crystal; symmetry; system; functional; remark; result; expt.
monoclinic Ni5O12As2; C2, #5; -; r2SCAN+U; -; calculated VBM–CBM gap 0.12 eV; -
orthorhombic Pt4Ru4Sb; Cmmm, #65; compare: mixture; RPBE; -; "GGA-RPBE atomic volume 16.52 Å^3/atom; energy of formation E_f at the RPBE level -0.078 eV/atom"; -
cubic HgMgRb2F6; Fm-3m, #225; -; PBE0; -; "calculated minimum direct energy gap 5.87 eV; mass density 5.31 g/cm3; energy above the convex hull of competing phases -3 meV per atom"; -
cubic AcNaTe2; Fm-3m, #225; -; r2SCAN+rVV10; -; total magnetic moment per atom 0.00 μB per atom; -
orthorhombic RhOF; Pmmn, #59; -; r2SCAN+rVV10; -; V/N 11.4 Å^3/atom; -
tetragonal V4S9Br4; P4/nmm, #129; -; r2SCAN+rVV10; -; "highest magnetic moment on any atom 1.28 μB; volume magnetization μ0M 0.00 T; energy by which FM order is favored over the best competing order -44 meV per magnetic atom"; -
tetragonal AuRb3H5; I4/mcm, #140; -; r2SCAN meta-GGA; -; calculated VBM–CBM gap 0.00 eV; -
triclinic P4S5I2; P1, #1; -; r2SCAN+rVV10; -; ΔHf -0.09 eV/atom; -
tetragonal Mg4BaSi3; P4/mmm, #123; -; r2SCAN meta-GGA; -; bulk modulus 55 GPa; -
IrGe2; Fm-3m; -; r2SCAN meta-GGA; -; "mass density 10.82 g/cm3; energy above the convex hull of competing phases 52 meV per atom; atomization energy per atom 5.18 eV/atom; N(EF) 0.38 per eV per atom"; -
orthorhombic SnHgCs2; Cmcm, #63; -; r2SCAN meta-GGA; -; "mass density 5.20 g/cm3; energy above the convex hull of competing phases -15 meV per atom; atomization energy per atom 1.62 eV/atom"; -
tetragonal Be4CdTe5; I-4, #82; -; r2SCAN meta-GGA; without LO-TO splitting; highest optical phonon frequency at Γ 468 cm-1; -
Ti2ReFe; Fm-3m; -; DFT (PBE); -; "highest magnetic moment on any atom 0.58 μB; volume magnetization μ0M 0.08 T; modulus of the electron spin polarization P(EF) 23 %; energy by which FM order is favored over the best competing order 17 meV per magnetic atom"; -
NbAlB; Cmcm; -; r2SCAN meta-GGA; -; "mass density 5.73 g/cm3; energy above the convex hull of competing phases 84 meV per atom; atomization energy per atom 5.99 eV/atom; N(EF) 0.38 per eV per atom"; -
Sc2Co2Pb; P4/mbm; -; r2SCAN meta-GGA; -; total magnetic moment per atom 0.38 μB per atom; -
monoclinic Al3Er2Si2; C2/m, #12; -; r2SCAN meta-GGA; -; V/N 18.5 Å^3/atom; volume 18.46 Å³/atom (diffraction)
tetragonal Mn2OSe; I-42d, #122; -; BEEF-vdW; -; ΔHf -1.08 eV/atom; -
tetragonal MnCaSi; P4/nmm, #129; -; r2SCAN+rVV10; -; V/N 20.5 Å^3/atom; volume 20.81 Å³/atom (diffraction)
wurtzite BeTe; P63mc; -; HSE06 hybrid DFT; -; "calculated minimum direct energy gap 3.55 eV; mass density 5.08 g/cm3"; "BeTe (F-43m): smallest direct gap 4.1 eV (298 K); BeTe (zincblende, F-43m): density 5.1 g/cm³"
cubic V2BaH6; Fd-3m, #227; -; r2SCAN meta-GGA; -; energy by which FM order is favored over the best competing order -318 meV per magnetic atom; -
SrCdSn; P63mc; -; r2SCAN meta-GGA; -; bulk modulus 41 GPa; -
Nb6O12I7; C2/m; -; r2SCAN+rVV10; -; V/N 24.6 Å^3/atom; -
orthorhombic TcCd2O4; Pbam, #55; -; r2SCAN meta-GGA; -; total magnetic moment per atom 0.00 μB per atom; -
rhombohedral BiNaSe2; R-3m, #166; -; DFT (PBE); -; "mass density 5.86 g/cm3; energy above the convex hull of competing phases -64 meV per atom; atomization energy per atom 2.95 eV/atom"; BiNaSe2 (NaCl type, disordered cations, Fm-3m): density 6.4 g/cm³ (powder, pycnometer)